Simulation summary

* SrMg$_{2}$Se$_{3}$ (Immm, #71): HSE06 calculated smallest direct gap 2.738 eV, hole mass (harmonic mean over directions) 0.391 m_e
* hexagonal diamond (carbon), started as lonsdaleite: rev-vdW-DF2 calculated smallest direct gap 5.000 eV; vs lab value: C (diamond, Fd-3m): smallest direct gap = 7.5 eV (approximate)
* In$_{2}$GaN$_{3}$ (P$\bar{3}$m1, #164), -2% biaxial strain in the (0001) plane: optB88-vdW calculated smallest direct gap 0.760 eV
* indium monosulfide (Pnnm, #58), +1% biaxial strain in the (001) plane, other dimensions held: PBEsol calculated smallest direct gap 1.494 eV; vs lab value: unstrained InS (orthorhombic, Pnnm): smallest direct gap = 2.58 eV (single crystal, 10 K, optical absorption)
* ordered BaTe$_{0.75}$S$_{0.25}$ (Pm$\bar{3}$m, #221): rMS-RPBEl calculated smallest direct gap 2.114 eV
* KLiZrF$_{6}$ (P312, #149): SCAN0 calculated smallest direct gap 10.74 eV
* Rb$_{2}$PtH$_{4}$ (I4/mmm, #139), on the lattice of K2PtH4: v2-sregTM calculated smallest direct gap 2.825 eV
* KScPo$_{2}$ (P6$_{3}$/mmc, #194): HSE06 calculated smallest direct gap 1.937 eV
* ordered In$_{0.5}$Ga$_{0.25}$Al$_{0.25}$P (I$\bar{4}$2m, #121): B1WC calculated smallest direct gap 2.149 eV
* KIrS$_{2}$ (R3m, #160), +3% uniaxial strain along [0001]: evGW@r2SCAN calculated smallest direct gap 2.389 eV
* CdB$_{2}$GeO$_{6}$ (R$\bar{3}$, #148), on the lattice of MgB2GeO6: r2SCAN+rVV10 calculated smallest direct gap 5.498 eV
* palmierite-type barium orthovanadate, +0.75% uniaxial strain along [1-100]: r2SCAN+D3(BJ)-ATM+SOC calculated smallest direct gap 4.355 eV; vs lab value: unstrained Ba3V2O8 (rhombohedral, R-3m): optical gap = 4.0 eV (fundamental absorption boundary, optical absorption)
* BeHg4Se5 (I-4): r2SCANh calculated smallest direct gap 0.618 eV
* In2GaAl2N5 (I-4m2): revTPSS calculated smallest direct gap 0.919 eV
* SrMgO$_{2}$ (P3$_{1}$21, #152), on the lattice of BaMgO2: HSE06 calculated smallest direct gap 4.433 eV
* PbCd3S2Te2 (P3m1): HSE06 calculated smallest direct gap 1.128 eV, hole mass (harmonic mean over directions) 0.362 m_e
* Cd3Zn2SeTe4 (I-4m2): SG4 calculated smallest direct gap 0.748 eV
* ordered In$_{0.5}$Al$_{0.25}$Ga$_{0.25}$P$_{0.5}$Sb$_{0.5}$ (Cm, #8), -2.4% biaxial strain in the (010) plane, other dimensions held: PBEsol calculated smallest direct gap 0.653 eV
* tellurium disulfide (Fdd2, #43): HSE06 calculated smallest direct gap 2.454 eV
* Mg$_{2}$HfO$_{4}$ (Imma, #74): PBEsol calculated smallest direct gap 4.280 eV
* KLuO$_{2}$ (P6$_{3}$/mmc, #194), +6.75% shear strain between [1-100] and [11-20]: HSE06 calculated smallest direct gap 5.207 eV, energy relative to the unstrained cell 17.27 meV/atom, shear stress 5.314 GPa
* CsAlSbH (R3m, #160), on the lattice of RbAlSbH: HSE06 calculated smallest direct gap 2.659 eV
* LiTaPtCd (F$\bar{4}$3m, #216): LDA calculated smallest direct gap 1.213 eV
* Ag$_{2}$CdSnSTe$_{3}$ (Cm, #8), -2% uniaxial strain along [010]: GW (G0W0@r2SCAN) calculated smallest direct gap 0.545 eV
* ordered AlSb$_{0.6}$As$_{0.4}$ (Cm, #8): HSE06 calculated smallest direct gap 2.034 eV
* zinc-blende AlP (F-43m), +2% uniaxial strain along [110]: DD-r2SCANH calculated smallest direct gap 4.363 eV; vs lab value: unstrained AlP (cubic, F-43m): smallest direct gap = 3.6 eV (4.2 K, at Γ point)
* ordered PbTi$_{0.5}$Hf$_{0.5}$O$_{3}$ (P4mm, #99): TPSSh calculated smallest direct gap 2.942 eV
* MgScIrPb (F-43m), on the lattice of MgScIrSn: HSE06 calculated smallest direct gap 1.040 eV
* B$_{3}$As$_{2}$Sb (Imm2, #44), -2.4% biaxial strain in the (010) plane: LDA calculated smallest direct gap 0.966 eV
* copper(III) oxide (Fdd2, #43), on the lattice of Ag2O3: PBEsol0 calculated smallest direct gap 1.985 eV
* zinc-blende Si$_{0.5}$Ge$_{0.5}$, at 3 GPa: r2SCANh calculated smallest direct gap 3.041 eV
* MgZn$_{2}$As$_{2}$ (P$\bar{3}$m1, #164): DD-RSH-CAM+SOC calculated smallest direct gap 1.515 eV